PET-OMAD gives hexagonal NPZr2 (P63/mmc) a rise of pressure for each kelvin at fixed volume and 300 K by a learned potential of 4.28 MPa/K.
G0W0 from r2SCAN predicts that LaZnSbO (P4/nmm) has a least direct gap by G0W0 from r2SCAN of 0.79 eV and an excess of the least direct gap over the band gap by G0W0 from r2SCAN of 0.00 eV.
r²SCAN gives cubic Cl6InScTl2 (Fm-3m) a density-of-states mass of the holes of 1.594 mₑ, a holes' distance to the next band at their edge of 2.36 eV, a ratio of the heavier carrier's mean mass to the lighter one's of 1.71 and a mean mass of the heavier carrier of 1.17 mₑ.
r2SCAN+rVV10 predicts that cubic PdYb (P213) has a volume of 20.9 Å³ per atom. Measurements on PdYb (Pm-3m) find a volume of 20.35 Å³/atom (diffraction).
r2SCAN+rVV10, for the best-conducting or the mean polarisation predicts that cubic GaLi2Zn (F-43m) has an energy of the lowest plasmon for the best-conducting or the mean polarisation of 2.32 eV.
DD-r2SCANH with spin-orbit coupling gives cubic Cs2F6Ge (Fm-3m) an excess of the least direct gap over the band gap by DD-r2SCANH of 0.04 eV.
r²SCAN predicts that orthorhombic BaNNbO2 (Pmc21) has a density of 6.35 g/cm³, an energy above competing phases of -49 meV/atom and a cohesive energy of 6.33 eV/atom.
r2SCAN+rVV10 gives hexagonal SrZn5 (P6/mmm) a share of sunlight that a flat surface absorbs of 32 %, a plasmonic quality −ε1/ε2 at 633 nm of 0.20, a reflectance at 633 nm of 60 %, a transmittance of daylight through a film 10 nm thick of 17 % and a contrast of the reflectance between polarisations at 633 nm of 8 points.
r2SCAN+rVV10 gives cubic Cl6SeTl2 (Fm-3m) a density of 4.97 g/cm³, an energy above competing phases of -36 meV/atom and a cohesive energy of 2.58 eV/atom.
r²SCAN gives rhombohedral Au3PbSb2Tl (R-3m) a magnetic moment of 0.00 μB per atom.
HSE predicts that monoclinic C2LiLuN4 (C2/m) has a calculated band gap of 4.39 eV.
r2SCAN, of the electrons alone predicts that monoclinic Li2O3Po (C2/m) has a refractive index of 2.197 and a birefringence of 0.364.
r2SCAN+rVV10 gives RaHfSeS2 (I4/mcm) a density of 7.01 g/cm³, an energy above competing phases of 11 meV/atom and a cohesive energy of 5.49 eV/atom.
r²SCAN gives orthorhombic AsRhS (Pca21) a calculated least direct gap of 1.76 eV.
r²SCAN gives cubic ordered Sr0.5Ca0.5Pd (Fm-3m) a magnetic moment of 0.00 μB per atom.
G0W0 from r2SCAN (with r2SCAN's spin-orbit coupling added) gives orthorhombic AuNaO2 (Cmcm) a calculated least direct gap by G0W0 with spin-orbit coupling of 3.95 eV and a calculated excess of the least direct gap over the band gap by G0W0 with spin-orbit coupling of 0.47 eV.